C6H2Br2Cl3NO (P21/c): calculated and measured properties

### Volume
| source | value | notes |
|---|---|---|
| r2SCAN+rVV10 | 16.94 Å³/atom | calculated |
| experiment | 17.71 Å³/atom | 150 K, diffraction |